First-principles data

Calculations on Al₆N₃As₂P (space group Cm, #8) with r2SCAN yield a mean distance d_avg of the 4 nearest atoms from the P site of 2.289 Å. Calculations on CaAuGa₆ (space group P4/mmm, #123) (+3% biaxial strain in the (001) plane, other dimensions held) with PBEsol (remark: doubtful: the k-mesh, or the interpolation on it, may be too coarse) yield a DOS near E_F (about ±0.2 eV) of 0.308 states/eV per atom. With PBEsol, we obtain for HfZrIr₂Co₂Pb₂ (space group P4̄m2, #115) a DOS near E_F (about ±0.2 eV) of 0.615 states/eV per atom, a spin polarisation near the Fermi level of 30.48 %, a Voigt–Reuss–Hill shear modulus of 43.38 GPa, a VRH Young's modulus of 120.1 GPa, an elastic stiffness c11 of 219.0 GPa and an elastic stiffness c12 of 120.3 GPa. With HSE06, we obtain for Sr₂Mn₄Si₃Ge (space group Amm2, #38) (remark: doubtful: it includes the strain energy of another functional's geometry) a ΔE_f of -0.08 eV atom⁻¹. Calculations on BaSrSbI (space group R3m) with HSE06 yield an average volume per atom of 43.4 Å³ per atom. Calculations on In₅AlSb₆ (space group Pm, #6) with r2SCAN yield a ΔE_f of -0.24 eV atom⁻¹. With PBEsol+DMFT, we obtain for MnCo₂Mg₃ (space group P4/mmm, #123) (on the lattice of MnCo2Tl3) a highest long-lived on-site d-electron moment in the paramagnetic (PM) phase of 3.892 μ_B and a maximum instantaneous local moment of a d shell of 3.934 μ_B. Calculations on Ba₃SnTe₃S (space group Cm, #8) with HSE06 yield a calculated E_g^dir of 1.924 eV. Calculations on Li₂InScSSe₃ (space group P1, #1) with PBEsol yield an effective mass of electrons of 0.77 m_e. Calculations on K2AgMnBr6 (space group C2/m) (spins ferromagnetic) with r2SCAN yield a ΔE_f of -1.41 eV atom⁻¹. Calculations on Zr₃ZnIn₂ (space group P4/mmm, #123) with PBEsol yield a ΔE_f of -0.35 eV atom⁻¹. With MS1, we obtain for NbSbO5 (space group P4/nmm) an average volume per atom of 14.5 Å³ per atom. Calculations on Sn₃S (space group Pmm2, #25) (+3% biaxial strain in the (001) plane) with r2SCAN yield an a-axis lattice constant of 4.367 Å, a b of 6.040 Å, a length of lattice vector c of 4.257 Å, a volumetric mass density of 5.741 g/cc, a mean nearest-neighbour distance of 2.842 Å and a min. Sn–1NN distance of 2.687 Å. In experiments on unstrained ZnSnO3 (R-3), the band gap is 3.7 eV (powder, optical absorption). With HSE06, we obtain for ilmenite-type zinc metastannate (space group R3̄, #148) (-3% uniaxial strain along [0001], other dimensions held) a calculated E_g^dir of 3.578 eV, a harmonic mean of the directional hole effective masses of 2.990 m_e, a strain energy per atom of 8.057 meV/atom and an axial stress under uniaxial loading (tensile positive) of -7.173 GPa. With MACE-MPA-0 (machine-learned potential), we obtain for CsCaI₃ (cesium calcium iodide) (space group Cmcm, #63) an average volume per atom of 46.1 Å³ per atom. Calculations on U₂PN₂ (space group P3̄m1, #164) with OFR2 yield a net magnetic moment μ of 0.60 μB/atom. Calculations on TaSn₂Se₄Te₂ (space group P3m1, #156) with r2SCAN+D3(BJ) yield a ΔE_f of -0.23 eV atom⁻¹. With vdW-DF2, we obtain for Mg₃ZnSTeSe₂ (space group Amm2, #38) (on the lattice of Cd3ZnSTeSe2) a bulk modulus K of 25 GPa. With r2SCAN+rVV10, we obtain for Be₂BO₃H (space group R3̄c, #167) (+3% biaxial strain in the (0001) plane) an effective mass of electrons of 1.46 m_e. Calculations on FeCo₃Zn₄ (space group P4/mmm, #123) with SevenNet-l3i5 (machine-learned potential) yield an average volume per atom of 12.4 Å³ per atom. Calculations on MgNdNi₂P₂ (space group P3̄m1, #164) with PBEsol yield an average volume per atom of 15.0 Å³ per atom. Calculations on Ag₇Al (space group P1̄, #2) with PET-MAD-S 1.6 (machine-learned potential) yield a lowest zone-center optical phonon frequency (negative if imaginary) of 58.73 cm-1. With PET-OMat-S (machine-learned potential), we obtain for Hg2CdTe3 (space group P-3m1) a ΔE_f of -0.09 eV atom⁻¹. With HSE06, we obtain for ordered Ga₀.₄Al₀.₆Sb (space group Cm, #8) a volumetric mass density of 4.714 g/cc, a mean nearest-neighbour distance of 2.663 Å, an a-axis lattice constant of 14.44 Å, a b of 4.359 Å, a length of lattice vector c of 10.66 Å and a cell angle beta (conventional cell) of 119.5 degrees. With r2SCAN, we obtain for KSrGeO3F (space group P-6m2) a calculated E_g^dir of 3.266 eV. With LDA+U, we obtain for LiLa2FeO6 (space group R-3) (+1.5% uniaxial strain along [0001], other dimensions held) (remark: not the ground state; doubtful) a harmonic mean of the directional hole effective masses of 1.310 m_e. With WC, we obtain for Ti4AlC2Te (space group P-6m2) a DOS near E_F (about ±0.2 eV) of 0.323 states/eV per atom. With HSE06, we obtain for Cs₂BaCd₂Se₄ (space group C2/m, #12) an average distance from the Se site to the atoms in its nearest-neighbour shell of 2.715 Å. Calculations on HfSi₂O₆ (space group C222, #21) with PBEsol yield an average volume per atom of 17.2 Å³ per atom. With PBEsol, we obtain for Lu₃Sb₂Te (space group P6₃/mmc, #194) a DOS near E_F (about ±0.4 eV) of 0.311 states/eV per atom. Calculations on CdBi₂ (space group P3̄m1, #164) with PBEsol (remark: doubtful) yield a mean nearest-neighbour distance of 3.072 Å. Calculations on HfV₈Mo₂W (space group P3m1, #156) (at 5 GPa) with r2SCAN yield a DOS near E_F (about ±0.4 eV) of 0.688 states/eV per atom.